{"formula": "ferruccite (NaBF4)", "sg": "Cmcm", "xc": "MACE-MPA-0+D3(BJ) (machine-learned potential)", "volume [Å³/atom]": 12.1, "experimental value": "volume 12.11 Å³/atom (diffraction)"}
{"formula": "dimorphite (As4S3)", "sg": "Pnma", "case": "at 1.5 GPa", "xc": "rev-vdW-DF2", "mean electron effective mass [m_e]": 0.72}
{"formula": "PtSiTa", "sg": "No. 62", "case": "+1.5% biaxial strain in the (001) plane", "xc": "HSE12", "volume [Å³/atom]": 15.2}
{"formula": "N₅Nb₂TiZr₂", "sg": "No. 160", "case": "on the lattice of Cr2TiZr2N5", "xc": "SCAN+rVV10", "calculated band gap [eV]": 0.00}
{"formula": "LaAg5S4", "sg": "C2/m", "xc": "r²SCAN-L", "calculated band gap [eV]": 0.46}
{"formula": "AgH₆IrLi₂", "sg": "No. 164", "xc": "SevenNet-0 (machine-learned potential)", "volume [Å³/atom]": 10.9}
{"formula": "CuGe₂PtSr", "sg": "No. 119", "xc": "r2SCAN", "density [g/cm³]": 8.462, "mean distance to the nearest neighbour [Å]": 2.665, "lattice constant a [Å]": 4.323, "lattice constant c [Å]": 10.32, "mean distance from the Pt site to its 4 nearest neighbours [Å]": 2.499}
{"formula": "Na2SiMoN4", "sg": "I-4", "case": "+3% biaxial strain in the (001) plane", "xc": "HSE06", "calculated smallest direct gap [eV]": 3.636, "energy relative to the unstrained cell [meV/atom]": 8.500, "mean in-plane stress, positive in tension [GPa]": 3.277}
{"formula": "Cu₆GeIn", "sg": "No. 123", "xc": "HSE06", "formation energy [eV/atom]": -0.02}
{"formula": "CsMnO₂", "sg": "No. 227", "xc": "PBEsol+DMFT", "largest lasting moment of a d shell in the paramagnet [μB]": 3.759, "largest instantaneous moment of a d shell [μB]": 3.924}
{"formula": "CdZn5S6", "sg": "R3", "xc": "PBEsol", "hole mass (harmonic mean over directions) [m_e]": 0.416}
{"formula": "Co₂Pt", "sg": "No. 164", "case": "+1% biaxial strain in the (0001) plane", "xc": "PBEsol", "mean in-plane stress, positive in tension [GPa]": 4.890}